Computed values

Calculations on Ta2NbN3 (space group P3m1, #156) with DFT (PBEsol) yield an E_f of -0.9 eV per atom.
With SevenNet-0 (machine-learned potential), we obtain for FeCoPtRh (space group Pmmm, #47) an E_f of -0.1 eV per atom.
With DFT (PBEsol), we obtain for CoPtB (space group Ima2, #46) an E_f of -0.1 eV per atom.
With r2SCAN meta-GGA, we obtain for alpha-CdP2 an E_f of -0.2 eV per atom.
With optB86b-vdW, we obtain for ordered Mg0.4Hg0.6S0.8Se0.2 (space group R3m, #160) an E_f of -0.7 eV per atom.
With PBE+U, we obtain for Na2CoV3O10 (space group Pm, #6) an E_f of -2.1 eV per atom.
Calculations on ZnSiN2 (space group P-6m2, #187) with DFT-LDA yield an E_f of 0.0 eV per atom.
Experimentally, CuSe (P63/mmc) has a formation enthalpy of -39.6 kJ/mol (at 298 K, by calorimetry). Calculations on CuSe (space group P4/nmm, #129) with rev-vdW-DF2 yield an E_f of -0.1 eV per atom.
With MACE-MPA-0+D3(BJ) (machine-learned potential), we obtain for BaSr2Zr3O9 (space group P4/mmm, #123) an E_f of -3.4 eV per atom.
With DFT (PBE), we obtain for Lu3InGaN5 (space group R3m, #160) (remark: doubtful: it includes the strain energy of another functional's geometry) an E_f of -1.0 eV per atom.
Calculations on Zn2InVAs4 (space group I-4, #82) with PET-OMAD-S (machine-learned potential) yield an E_f of 0.0 eV per atom.
With PBE+U, we obtain for Rb6TiVO7 (space group Pc, #7) an E_f of -2.3 eV per atom.